When NbWMoSe6 (Cm) (under 1 GPa pressure) is calculated with HSE06+D3(BJ), the average volume per atom is 18.8 Å³ per atom.
When Kr (R-3m) is calculated with HSE06+D3, the average volume per atom is 55.7 Å³ per atom.
When LiLa2O3H (Immm) is calculated with PET-OMat-S (machine-learned potential), the average volume per atom is 12.5 Å³ per atom.
When C10H24Cu2N4O8 (P-1) (under 8 GPa pressure) is calculated with rVV10 (remark: not the ground state; doubtful), the average volume per atom is 6.9 Å³ per atom. When C10H24Cu2N4O8 (P-1) at ambient pressure is measured, the volume is 8.57 Å³/atom (123 K, diffraction).
When fcc Ni (-0.75% uniaxial deformation along [111]) is calculated with r²SCAN, the average volume per atom is 10.5 Å³ per atom. When unstrained Ni (Fm-3m) is measured, the volume is 10.94 Å³/atom (293 K, diffraction).
When Rb2CuAgHfTe4 (C222) (at 3 GPa) is calculated with r²SCAN, the average volume per atom is 30.4 Å³ per atom.
When La2Ni4CuSi3 (P-4m2) is calculated with SevenNet-l3i5 (machine-learned potential), the average volume per atom is 16.1 Å³ per atom.
When FeCo2Pt5 (Imma) is calculated with PBEsol, the average volume per atom is 13.7 Å³ per atom.
When MnFe5CoNi (Immm) ((001) plane strained biaxially by +3%) is calculated with MEAM (force field), the average volume per atom is 11.9 Å³ per atom.
We ran PBEsol on Sc4SbS2 (Cmcm) and found that its average volume per atom is 19.7 Å³ per atom.
When CClN (Pmmn) is calculated with rVV10, the average volume per atom is 19.2 Å³ per atom. In experiments on it, the volume is 21.63 Å³/atom (diffraction).
We ran PET-MAD-S 1.6 (machine-learned potential) on Ag2SnSbSe4 (P2/m) (-1.2% biaxial strain in the (001) plane) and found that its average volume per atom is 23.3 Å³ per atom.
We ran PET-OMat-S (machine-learned potential) on HgCdSTe (R3m) ((0001) plane strained biaxially by +2%) and found that its average volume per atom is 32.4 Å³ per atom.
We ran PBEsol on Mg2SbAs3 (Cmc21) (at 1 GPa) and found that its average volume per atom is 27.0 Å³ per atom.
We ran PBEsol on PbTaNO2 (P4/mmm) and found that its average volume per atom is 13.2 Å³ per atom.
When La4N2O3 (C2/m) ((001) plane strained biaxially by +2.4%) is calculated with HSE06, the average volume per atom is 19.7 Å³ per atom.